PdNiGeSi (P21) / DFT-PBEsol / average volume per atom: 14 A^3/atom
MgZnSi2P3N (P1) / SevenNet-l3i5 (machine-learned potential) / average volume per atom: 18 A^3/atom
ordered Hf0.125Zr0.875C (C2/m) / DFT-PBE / average volume per atom: 13 A^3/atom
galena (PbS) / DFT-PBEsol / average volume per atom: 26 A^3/atom; vs experimental value: volume = 26.06 Å³/atom (250 K, diffraction)
Hf2ZrTiO8 (Pmmm) / DFT-PBEsol / average volume per atom: 12 A^3/atom
ordered GeSe0.5Te0.5 (P21/m) / rev-vdW-DF2 / average volume per atom: 26 A^3/atom
CuAl3 (Pm-3m) / EAM (force field) / average volume per atom: 14 A^3/atom
MgIn2As (Cm) / DFT-PBEsol / average volume per atom: 24 A^3/atom
L12 LaPd3 (Pm-3m) / SevenNet-0 (machine-learned potential) / average volume per atom: 19 A^3/atom; vs experimental value: volume = 18.98 Å³/atom (diffraction)
C7Si (P3m1) / non-SCC DFTB+LJ (tight binding) / average volume per atom: 7 A^3/atom
ZnInGaTe4 (I-4) / SevenNet-l3i5 (machine-learned potential) / average volume per atom: 33 A^3/atom
Ge / MACE-MPA-0 (machine-learned potential) / average volume per atom: 23 A^3/atom; vs experimental value: volume = 22.63 Å³/atom (diffraction)